Calculated properties

formula & symmetry & case & theory & computed E$_{g}$ [eV] & measured \\
\hline
manganese ruthenium germanide MnRuGe & P6$_{3}$/mmc & in the MnCoGe lattice & HISS & 0.00 & - \\
Ru-Rh compound Ru$_{5}$Rh & C2/m & under biaxial strain of +1.2% in the (001) plane & HSE06 hybrid DFT & 0.00 & - \\
KMgBiBr6 & P312 & at 3 GPa & DFT (PBEsol) & 3.26 & - \\
Ni-Cu compound NiCu$_{5}$ & Cmmm & at 5 GPa & DFT (PBEsol) & 0.00 & - \\
PrSeCl & P4/nmm & - & LC-ωPBE & 6.07 & - \\
Au-Cu compound AuCu$_{7}$ & Fm$\bar{3}$m & - & OFR2 & 0.00 & - \\
tetragonal NbGdO$_{4}$ & - & under biaxial strain of -1.2% in the (001) plane & r2SCAN meta-GGA & 4.33 & unstrained NbGdO4 (monoclinic fergusonite, C2/c): band gap 4.93 eV (powder, UV-vis diffuse reflectance) \\
Bi$_{4}$Sr$_{4}$K$_{2}$RbCs & I4mm & under biaxial strain of -1.6% in the (001) plane & HSE06 hybrid DFT & 1.20 & - \\
Ga$_{4}$CdSb$_{4}$Se & R3m & under biaxial strain of +0.8% in the (0001) plane & HSE06 hybrid DFT & 0.72 & - \\
L10 AlTi & - & under uniaxial strain of -1% in the [001] direction & r2SCAN meta-GGA & 0.00 & unstrained AlTi (phase not stated): band gap 0 eV (metallic, no gap) \\
Ir-Pb-Ga compound Ir$_{2}$PbGa$_{2}$ & P6$_{3}$/mmc & - & HSE06 hybrid DFT & 0.00 & - \\
Ag-Ni compound Ag$_{8}$Ni & I4/mmm & under biaxial strain of +3% in the (001) plane & HSE06 hybrid DFT & 0.00 & - \\
C$_{6}$H$_{6}$N$_{2}$O$_{5}$ & P2$_{1}$/c & at 1 GPa & HSE06+D3 & 4.15 & - \\
Hf-Fe-Co compound Hf$_{2}$FeCo$_{3}$ & P6$_{3}$/mmc & - & HSE06 hybrid DFT & 0.00 & - \\
LiPdAu3C6N6 & P312 & - & vdW-DF2 & 0.00 & - \\
Ga$_{8}$Se$_{5}$S$_{3}$ & P3m1 & at 0.5 GPa & DFT-LDA & 0.90 & - \\